Pd2 Ru1 Sc4 Zn1 (R-3m) | HSEsol | atomic volume: 17.2 A^3/atom
Mn3 Ta2 V1 (P6₃/mmc) | DFT (r2SCAN) (remark: doubtful) | ΔHf: -0.12 eV atom⁻¹
Ag4 Sc5 Sn1 (P4/mmm) | DFT-PBEsol | atomic volume: 19.9 A^3/atom
Co4 Ir1 Ni3 (P3m1) | PBEsol+DMFT | largest long-lived d-shell local moment in the paramagnetic state: 0.957 Bohr magnetons | highest instantaneous on-site magnetic moment of the d electrons: 1.674 Bohr magnetons | quasiparticle mass renormalisation: 2.252
As3 Bi1 Se6 (P2₁/m), under biaxial strain of -0.75% in the (001) plane | hybrid DFT (HSE06) | calculated bandgap: 0.98 eV
post-perovskite manganese metagermanate | hybrid DFT (HSE06) (remark: not the ground state) | maximum atom-resolved spin moment: 4.589 Bohr magnetons; vs lab value: MnGeO3 (orthopyroxene (enstatite type), Pbca): ordered moment 4.04 μB (for Mn, 4.2 K, second Mn sublattice, neutron diffraction)
Be1 Mg1 S6 Zn4 (Cm), +1% strain applied along the [100] axis | DFT (r2SCAN) | calculated bandgap: 3.27 eV
silver tantalate (AgTaO₃) (Pm-3m) | DFT (r2SCAN) | atomic volume: 12.4 A^3/atom; vs lab value: AgTaO3 (R3c): volume 12.10 Å³/atom (diffraction)
Ba3 Nb2 O9 Sr1 (P-3m1) | HSE06+BSE | exciton binding energy (lowest direct state): 0.735 eV | spectral position of the lowest-energy bright exciton: 3.961 eV | n at 589 nm including e–h interaction: 2.202
V5Ru3 (P4/mmm), +2.25% biaxial strain in the (001) plane | DFT-PBEsol | density of states within about 0.2 eV of the Fermi energy: 1.126 states/eV per atom | energy difference ΔE with respect to the unstrained lattice: 17.27 meV per atom | average in-plane stress (σxx + σyy)/2 (tensile > 0): 9.459 GPa
trigonal selenium, +3% strain applied along the [11-20] axis | MACE-MPA-0+D3(BJ) (machine-learned potential) | lowest zone-center optical phonon frequency (negative if imaginary): 82.05 1/cm
TiRh3B (Pm-3m) | vdW-DF2 | calculated bandgap: 0.00 eV